Simulation summary

When Al₃CuSc₃Ge₂ (P6̄2m, no. 189) is calculated with r²SCAN, the formation energy from the elements is -0.7 eV atom⁻¹.

We ran r²SCAN on In₃AgBa (I4mm, no. 107) and found that its modulus of elasticity in shear is 23 GPa and its tensile modulus is 59 GPa.

When the (1 0 0) AlNaTe₂ surface (I4/mcm, no. 140) is calculated with r²SCAN (remark: on (100), next to Na and Te), the kinetic barrier to dissociative adsorption of H₂ gas with the r2SCAN meta-GGA is 2.25 eV, the final-state energy for H₂ dissociation onto adjacent sites (r2SCAN) is 1.77 eV and the DFT-r2SCAN transition-state energy for bond cleavage in H₂ is 2.25 eV.

We ran r2SCAN+rVV10 on Sn₂Ca₃O₇ (Cmc2₁, no. 36) and found that its V/N is 13 A^3/atom.

We ran r²SCAN on 1T-PtS2 (P-3m1) and found that its V/N is 20 A^3/atom. In the lab, it shows a volume of 18.26 Å³/atom (diffraction).

When MoTiC₂ (R3̄m, no. 166) is calculated with r²SCAN, the compression modulus is 310 GPa.

When Mg2PtSn (Pbca) (no spin) is calculated with r²SCAN, the V/N is 20 A^3/atom.

When Sc₉Ge₃N₅ (P6̄2m, no. 189) is calculated with r²SCAN, the formation energy from the elements is -1.5 eV atom⁻¹.

When the (2 0 1̄) SbB₃O₆ surface (C2, no. 5) is calculated with G0W0 from r2SCAN, with the vacuum from r2SCAN, the G0W0 ionization potential is 9.37 eV and the electron affinity χ at the G_0W_0 level is 2.82 eV.

We ran r²SCAN on the (101̄0) InSc₄N₃ surface (P6₃/mmc, no. 194) and found that its γ_surf is 1.5 J/m².

We ran HSE06 with spin-orbit coupling on NbNaSe₂ (P6₃/mmc, no. 194) and found that its minimum direct gap minus fundamental gap from HSE06 with spin-orbit coupling is 0.47 eV and its SOC-induced band gap narrowing (HSE06) is 0.01 eV.

When Zn₂SrO₃ (Immm, no. 71) is calculated with r²SCAN, the ion-clamped dielectric constant is 4.14, the frequency of the softest optical mode at the Brillouin-zone center is 96 1/cm and the highest Γ-point phonon frequency including LO–TO splitting is 647 1/cm.